orthorhombic Sr2MgBiSb (Cmc2_1) / r2SCAN+rVV10 and r2SCAN / maximum thickness-shear-mode (TSM) coupling coefficient k²: 16.2 % / maximum e31,f: 0.96 C m⁻² / maximum energy harvesting figure of merit: 5.9 GPa
tetragonal HoB2C2 (P4/mbm) / r2SCAN + spin-orbit coupling (remark: The undoped crystal's own electrons and holes change the coefficient by 10 μV/K or more up to 10²¹ per cm³ at 300 K, up to 10²¹ at 600 K and up to 10²¹ at 900 K, and the second set's often at heavier doping and lower temperature too. Those values, of which some even have their sign reversed, hang on the overlap, and on giving electrons and holes the same relaxation time. r2SCAN can close a real gap. In the DFT code and without spin-orbit coupling, HSE06 gives these bands no gap) / S (undoped, 300 K): -5 uV/K / S (undoped, 600 K): -10 uV/K / S (undoped, 900 K): -13 uV/K
tetragonal Ga2GeTe (I-42d) / HSE06 + spin-orbit coupling / S (undoped, 600 K): -539 uV/K / S (undoped, 900 K): -364 uV/K
tetragonal SrGa2Te4 (I422), free holes / HSE06 + spin-orbit coupling / Seebeck coefficient at 300 K and a carrier concentration of 1e+18 cm⁻³: 414 uV/K / Seebeck coefficient at 300 K and a carrier concentration of 1e+19 cm⁻³: 225 uV/K / Seebeck coefficient at 300 K and a carrier concentration of 1e+20 cm⁻³: 85 uV/K / Seebeck coefficient at 300 K and a carrier concentration of 1e+21 cm⁻³: 44 uV/K
tetragonal AgIn2AsS2 (I-4m2) / r2SCAN+rVV10 / rate of change of the top mode's frequency with pressure: 6.0 cm-1/GPa / mode Grüneisen parameter γ(ω_max): 1.22 / smallest Gruneisen parameter of phonon modes at 50 cm-1 and above: 1.12 / bulk modulus: 61 GPa
hexagonal La(BF4)3 (P6_3/m) / DFT (r2SCAN) / εs: 4.8
Pb7Br2F12 (P-6) / DFT (r2SCAN) (remark: has imaginary modes) / largest imaginary phonon frequency: -48 cm^-1 / highest lattice vibrational frequency: 356 cm^-1
orthorhombic ZnMnGeO4 (Pnma) / r2SCAN+U / average on-site force constant of Zn: 132 N/m / average on-site force constant of Mn: 132 N/m / average on-site force constant of Ge: 577 N/m / average on-site force constant of O: 222 N/m
monoclinic InAsS (P2_1/m), at 300 K / r2SCAN+rVV10 / frequency ω at which the normalized cumulative κL reaches 50%: 73 cm^-1 / frequency ω at which the normalized cumulative κL reaches 90%: 186 cm^-1
LaCuSn (P63/mmc) / r2SCAN + spin-orbit coupling (remark: The undoped crystal's own electrons and holes change the coefficient by 10 μV/K or more up to 10²⁰ per cm³ at 300 K, up to 10²¹ at 600 K and up to 10²¹ at 900 K, and the second set's often at heavier doping and lower temperature too. Those values, of which some even have their sign reversed, hang on the overlap, and on giving electrons and holes the same relaxation time. r2SCAN can close a real gap. HSE06 gives these bands no gap) / intrinsic Seebeck coefficient at 300 K with DOS scattering: 11 uV/K / intrinsic Seebeck coefficient at 600 K with DOS scattering: 27 uV/K / intrinsic Seebeck coefficient at 900 K with DOS scattering: 32 uV/K
mitrofanovite Pt3Te4 (R-3m) / DFT (r2SCAN) / resistivity at 300 K with current parallel to a: 14 uOhm cm / electrical resistivity along the c axis at 300 K: 49 uOhm cm [experiment: resistivity 26 μΩ cm (trigonal layered mitrofanovite, single crystal, in the basal plane, 295 K, four-point probe)]
hexagonal rubidium disulfide (Rb2S2) (P-62m) / r2SCAN+rVV10 and r2SCAN / maximum thickness-shear-mode (TSM) coupling coefficient k²: 0.7 % / maximum e31,f: 0.07 C m⁻² / maximum energy harvesting figure of merit: 0.12 GPa
rhombohedral Ba2SrWO6 (R-3) / DFT (r2SCAN) / highest lattice vibrational frequency: 814 cm^-1
TaNb3V4O20 (Pm), electrons / HSE06 + spin-orbit coupling / Seebeck coefficient at 900 K and a carrier concentration of 1e+18 cm⁻³: -666 uV/K / Seebeck coefficient at 900 K and a carrier concentration of 1e+19 cm⁻³: -468 uV/K / Seebeck coefficient at 900 K and a carrier concentration of 1e+20 cm⁻³: -275 uV/K / Seebeck coefficient at 900 K and a carrier concentration of 1e+21 cm⁻³: -109 uV/K
AuGaSe2 (P42/m) / r2SCAN+rVV10 / square root of the per-axis mean-square displacement (MSD) of Au at 298 K: 0.161 Å / square root of the per-axis mean-square displacement (MSD) of Ga at 298 K: 0.153 Å / square root of the per-axis mean-square displacement (MSD) of Se at 298 K: 0.154 Å
monoclinic sodium aluminum fluoride (Na3AlF6) (P2_1/c) / DFT (r2SCAN) / F rms displacement from equilibrium along a, ⟨u_a²⟩^(1/2), at 298 K: 0.120 Å / root mean square displacement (RMSD) of F along the crystallographic b axis at 298 K: 0.116 Å / √⟨u_c²⟩ of F at 298 K: 0.122 Å
hexagonal SrCuP (P6_3/mmc), conduction electrons / HSE06 + spin-orbit coupling / maximum power factor divided by relaxation time at 300 K: 13 ×10¹⁰ W/(m K² s) / maximum power factor divided by relaxation time at 600 K: 33 ×10¹⁰ W/(m K² s) / maximum power factor divided by relaxation time at 900 K: 59 ×10¹⁰ W/(m K² s)
trigonal BaAlGeH (P3m1) / hybrid DFT (HSE06) / high-frequency dielectric constant ε∞: 11.9 / refractive index n: 3.46 / birefringence magnitude: 0.429 / reflectance R (hν < Eg): 0.304 / optical polarizability: 16.1 Å³ per formula unit
Ba2Ta6O15(TeO3)2 (C2/m) / DFT (r2SCAN) / εs: 34.1
LaBiV2O8 (I-4m2) / DFT (r2SCAN) (remark: signs depend on the cell's orientation) / piezoelectric modulus e15: 0.74 C m⁻² / piezoelectric modulus e31: 1.62 C m⁻²
Ba2ZnAs2 (Cmc21) / r2SCAN+rVV10 / highest lattice vibrational frequency: 224 cm^-1 / highest zone-center longitudinal optical phonon frequency: 224 cm^-1 / first moment of the normalized phonon density of states: 113 cm^-1 / Debye temperature from the mean lattice vibrational frequency: 216 K / largest phonon band gap: 0 cm^-1 / vibrational zero-point energy: 21.0 meV atom⁻¹
monoclinic Na2Fe(SO4)F3 (P2_1/m) / r2SCAN+U / calculated Eg (direct): 2.71 eV
monoclinic vanadium dioxyfluoride (VO2F) (Cc), at 300 K / DFT (r2SCAN) / median vg of heat-carrying phonons along the direction of lowest κ: 2.0 km s⁻¹ / median lifetime of heat-carrying phonons along the direction of lowest thermal conductivity: 1.9 ps
monoclinic BiSiF7 (P2_1) / DFT (r2SCAN) / elastic tensor component C11: 69.6 GPa / elastic tensor component C12: 35.9 GPa / elastic tensor component C13: 42.5 GPa / elastic tensor component C22: 59.8 GPa / elastic tensor component C23: 19.6 GPa / elastic tensor component C33: 141 GPa